compound & symmetry & expt. & method & remark & result \\
\hline
rock-salt ThN & Fm-3m & volume 17.01 Å³/atom (diffraction) & r2SCANh & - & average volume per atom 17 A^3/atom \\
VCl₃ & R3̄, #148 & - & BLYP & it relaxed far from the starting structure & total magnetic moment per atom 0.5 μB per atom \\
Th₃N₄ & R3̄m, #166 & volume 16.96 Å³/atom (diffraction) & GGA-PBEsol & - & average volume per atom 16 A^3/atom \\
Bi₃(TeO₆)(BO₃) & P6₃, #173 & - & HSEsol & - & theoretical band gap 4.0 eV \\
braunite Mn₇SiO₁₂ & - & - & HSEsol & - & theoretical band gap 1.8 eV \\
SrFe₂As₂ & I4/mmm, #139 & a = 3.928, c = 12.392 Å (tetragonal ThCr2Si2-type (122), powder X-ray diffraction) & r²SCAN & - & lattice parameter a 3.973 angstrom; unit-cell edge length c 12.663 angstrom \\
Ca₁₂Al₁₄O₃₃ & I4̄, #82 & - & HSE06+D3 & - & highest Γ-point phonon frequency including LO-TO splitting 956 cm^-1 \\
SrHI3O9 & P21/c & - & B3LYP & - & formation energy -0.8 eV/atom \\
eulytite (Bi₄Si₃O₁₂) & - & - & BLYP & - & orientation-averaged shear modulus G 45.2 GPa; tensile modulus (isotropic) 102 GPa; aggregate Poisson's ratio 0.132; elastic stiffness coefficient c11 108 GPa; elastic stiffness coefficient c12 15.4 GPa; elastic stiffness coefficient c13 15.4 GPa \\
CaV₂O₆ & C2/m, #12 & formation enthalpy -2.6824 eV/atom (single crystal, 298 K) & r2SCAN+D4 & - & formation energy -2.9 eV/atom \\
C15 HfZn₂ & - & Debye temperature 289 K (cubic Laves phase, MgCu2 type, polycrystal, calorimetric, at 0 K, zero field) & GGA-PBEsol & - & longitudinal sound speed cl 4.43 km/s; shear-wave speed 2.46 km/s; Debye temperature TD 325 K \\
C15 LaRu₂ & - & - & MS2 & - & La spin moment 0.01 μB; Ru spin moment 0.14 μB \\